First-principles data

[PET-OMat-S (machine-learned potential)] Pt2TiSc (P4/mmm, No. 123): lowest optical phonon at the zone centre (negative if imaginary) = 66.23 cm⁻¹
[BLYP] Ca5Sr3As4 (C2, No. 5): volume = 31 Å³ per atom
[r2SCAN meta-GGA] Hg2ZnSe3 (P3m1), at 2 GPa: volume = 26 Å³ per atom
[r2SCAN meta-GGA] GaAuZr (P6_3/mmc, No. 194): formation energy = -0.6 eV per atom
[DFT (PBEsol)] Cs5H3F2 (C2/m), +2.4% biaxial strain in the (001) plane, other dimensions held (remark: without LO-TO splitting): highest zone-center phonon = 621 cm⁻¹
[r2SCAN+rVV10+SOC] ZrRb2ClI4Br (I4mm, No. 107): volume = 38 Å³ per atom
[CHGNet 0.3.0+D3(BJ) (machine-learned potential)] AlScN2 (R-3m, No. 166), external pressure of 4 GPa: volume = 9 Å³ per atom
[DFT (PBEsol)] Hf2ZrVN4 (Pmmm): density of states within about 0.2 eV of the Fermi level = 0.439 states/eV per atom, spin polarisation near the Fermi level = 18.49 %, largest spin moment on one atom = 1.105 μB
[DFT-LDA] Zr3C2N (P-3m1): density of states within about 0.2 eV of the Fermi level = 0.182 states/eV per atom
[PET-OMat-S (machine-learned potential)] NbMoIr2Al4 (P-4m2): volume = 15 Å³ per atom
[PET-OMAD-S+D3(BJ) (machine-learned potential)] CdCsSb (P6_3/mmc, No. 194): formation energy = -0.4 eV per atom
[DFT (PBEsol)] titania(B) (C2/m, No. 12), ε_[010] = -0.5%, uniaxial (remark: without LO-TO splitting): highest zone-center phonon = 837 cm⁻¹; vs observed: TiO2 (C2/m): highest zone-centre phonon = 857 cm⁻¹ (nanostructure, Raman spectroscopy)